Calculated properties

PET-OMAD-S (machine-learned potential) gives B2 CuY a compression modulus of 72 GPa. As measured, CuY (Pm-3m) has a bulk modulus of 70.1 GPa (single crystal, from measured single-crystal elastic constants).